Computed values

* NbSiC2 (P63mc), at 20 GPa: r²SCAN volume 11 Å³/atom
* CdTe: PBE+D3(BJ) volume 35 Å³/atom [experiment: volume 34.01 Å³/atom (diffraction)]
* TiWO$_4$ (Cmmm), (010) plane strained biaxially by -2%: GGA-PBE volume 11 Å³/atom
* Au$_7$InO$_4$ (C2/m): GGA-PBE volume 19 Å³/atom
* Zn2TeSe (P-4m2), +1% biaxial strain in the (100) plane: PET-MAD-S 1.6 (machine-learned potential) volume 26 Å³/atom
* Ta$_2$O$_5$ (Cmmm): GGA-PBE volume 14 Å³/atom [experiment: Ta2O5 (Pmmm): volume 12.73 Å³/atom (diffraction)]
* TiO$_2$ (P3$_1$21), (0001) plane strained biaxially by +2%: Buckingham (force field) volume 22 Å³/atom [experiment: unstrained TiO2 (P42/mnm): volume 10.40 Å³/atom (diffraction)]
* Al$_2$CuNi (P4/mmm), (001) plane strained biaxially by -1%: GGA-PBE volume 13 Å³/atom
* SnGeSi (Cm): PET-OMAD-S (machine-learned potential) volume 25 Å³/atom
* WPI (P-6m2): PBE+D3(BJ) volume 20 Å³/atom
* alpha-quartz SiO$_2$ (P3$_1$21): AM05+U volume 13 Å³/atom [experiment: volume 12.56 Å³/atom (diffraction)]
* zinc-blende CdSe (F-43m): MACE-MPA-0 (machine-learned potential) volume 30 Å³/atom [experiment: CdSe (P63mc): volume 28.05 Å³/atom (diffraction)]